Simulation summary

We ran HSE06 on Ni4Ir4ZrHf3 [Cm] and found that its enthalpy of formation is -0.7 eV atom⁻¹.

When Cu4Ti3Ge2 [P-62m] is calculated with PBEsol, the enthalpy of formation is -0.4 eV atom⁻¹.

When Sb5Se5S2 [C2/m] is calculated with PET-OMat-S (machine-learned potential), the enthalpy of formation is -0.2 eV atom⁻¹.

When Ta5Rh4Pt [P4/mmm] is calculated with AM05 (remark: doubtful: it includes the strain energy of another functional's geometry), the enthalpy of formation is -0.5 eV atom⁻¹.

We ran r²SCAN on RhCaSb2 [R3m] and found that its enthalpy of formation is -0.7 eV atom⁻¹.

When ScHf4Zn5 [P4/mmm] is calculated with PET-OMat-S (machine-learned potential), the enthalpy of formation is -0.2 eV atom⁻¹.

We ran r²SCAN on HgCd2O3 [Imm2] and found that its enthalpy of formation is -0.9 eV atom⁻¹.

We ran r²SCAN on TaMn4Cr [Amm2] (remark: doubtful) and found that its enthalpy of formation is 0.0 eV atom⁻¹.

We ran r²SCAN on GaNiPdMn [I-4m2] and found that its enthalpy of formation is -0.5 eV atom⁻¹.

We ran TM on KTaO3 (potassium tantalum oxide) [R-3] (remark: doubtful: it includes the strain energy of another functional's geometry) and found that its enthalpy of formation is -2.7 eV atom⁻¹. Experiment gives KTaO3 (perovskite, Pm-3m) a formation enthalpy of -1408 kJ/mol, or -2.919 eV/atom (powder, calorimetry).

We ran vdW-DF-cx on La2YP2 [P4/mbm] (remark: doubtful: it includes the strain energy of another functional's geometry) and found that its enthalpy of formation is -1.3 eV atom⁻¹.

We ran PBEsol on Al8Ga2V [P-1] and found that its enthalpy of formation is -0.1 eV atom⁻¹.

When Sn2AgAu3In2Bi2 [P3m1] is calculated with vdW-DF3-opt2 (remark: doubtful: it includes the strain energy of another functional's geometry), the enthalpy of formation is 0.0 eV atom⁻¹.

We ran r2SCAN-L on Pt5Cr [P-62m] (remark: doubtful: it includes the strain energy of another functional's geometry) and found that its enthalpy of formation is -0.1 eV atom⁻¹.

When Ru2ZrBa3O9 [P63/mmc] is calculated with r²SCAN, the enthalpy of formation is -2.6 eV atom⁻¹.

We ran HSE06 on Al3Cu3Pt4 [P3m1] (remark: doubtful: it includes the strain energy of another functional's geometry) and found that its enthalpy of formation is -0.6 eV atom⁻¹.

When ZnCs2Si [Cmcm] is calculated with PBEsol, the enthalpy of formation is 0.0 eV atom⁻¹.

When Zn3Zr2 [Fdd2] is calculated with r2SCAN+rVV10, the enthalpy of formation is -0.3 eV atom⁻¹.

We ran WC on HgMgS2 [Pmn21] and found that its enthalpy of formation is -1.0 eV atom⁻¹.

When Cu2GaBSe2S2 [Ama2] is calculated with PET-MAD-S 1.6 (machine-learned potential), the enthalpy of formation is -0.4 eV atom⁻¹.

When Cu6ZrHf [R-3] is calculated with HSE06 (remark: doubtful: it includes the strain energy of another functional's geometry), the enthalpy of formation is -0.1 eV atom⁻¹.

We ran PBEsol on La3Ag2NiSn3 [P-62m] and found that its enthalpy of formation is -0.6 eV atom⁻¹.

When SnTiSr2O6 [Fm-3m] is calculated with PBEsol, the enthalpy of formation is -2.8 eV atom⁻¹.

When Cd2Si2AsP3 [C2] is calculated with PBEsol, the enthalpy of formation is -0.2 eV atom⁻¹.